Within RPBE, pseudo-hollandite TlCr5Se8 is found to have an atomic volume of 22.8 Å³ per atom. Experiment gives TlCr5Se8 (C2/m) a volume of 20.76 Å³/atom (diffraction).

orthorhombic magnesium tetraboride (Pnma) was studied in LDA, where its formation energy per atom equals -0.15 eV/atom. In the lab, it shows a formation enthalpy of -25.1 kcal/mol, or -0.218 eV/atom (298 K, high-temperature equilibrium).

spinel cadmium chromium selenide (Fd-3m) was studied in PBEsol, where its Cr spin magnetic moment m_s equals 2.80 μB.

tetragonal K3NaSn3Se8 (P4/nbm) was studied in r²SCAN0, where its calculated E_gap equals 3.40 eV. As measured, K3NaSn3Se8 (tetragonal) has a band gap of 2.2 eV.

Within r²SCANh, tetragonal zinc arsenide (P42/nmc) is found to have a calculated min. direct gap of 0.70 eV. When Zn3As2 (I41/acd) is measured, the band gap is 1.0 eV.

kotoite-type nickel orthoborate was studied in r²SCAN+U, where its atomic volume equals 9.1 Å³ per atom. In the lab, it shows a volume of 9.07 Å³/atom (diffraction).

inverse spinel copper ferrite (Imma) was studied in HSE06, where its calculated min. direct gap equals 2.65 eV.

hcp chromium monohydride was studied in AM05, where its bulk elastic modulus equals 270 GPa. In experiments on CrH (P63/mmc), the bulk modulus is 248 GPa (298 K, DAC XRD compression).

Within r²SCANh, alpha-K2Hg3Sn2S8 is found to have a calculated min. direct gap of 2.90 eV.

B1 tantalum carbide was studied in r2SCAN, where its cohesive energy equals 8.43 eV/atom. When it is measured, the cohesive energy is 8.485 eV per atom (NaCl-type).

Within r²SCANh, tetragonal RbPb2Br5 (I4/mcm) is found to have a calculated E_gap of 3.96 eV. In the lab, it shows an optical gap of 3.47 eV (polarized optical absorption edge).

Within r²SCAN+D3, monoclinic FeTe2O5Br (P21/c) is found to have a Fe spin magnetic moment m_s of 3.83 μB. Experiment gives it an ordered moment of 4.02 μB (single crystal, for Fe, amplitude of incommensurate modulated moment, combined 1.8 K and 5 K data, neutron diffraction).

Within LDA, Ta2NiS5 (Cmcm) is found to have a formation energy per atom of -1.01 eV/atom.

chalcopyrite copper aluminum ditelluride was studied in PBE+D3, where its atomic volume equals 26.9 Å³ per atom.

Within HSE06+D3, tetragonal thallium indium ditelluride (I4/mcm) is found to have a formation energy per atom of -0.44 eV/atom.

NaAlGe (P4/nmm) was studied in MS2, where its formation energy per atom equals -0.20 eV/atom.